First-principles data

compound; symmetry; method; lattice constant a [Å]; lattice constant c [Å]; experiment
dicopper antimonide; No. 129; r2SCAN meta-GGA; 4.0033; 6.0457; a = 4.001, c = 6.104 Å (diffraction)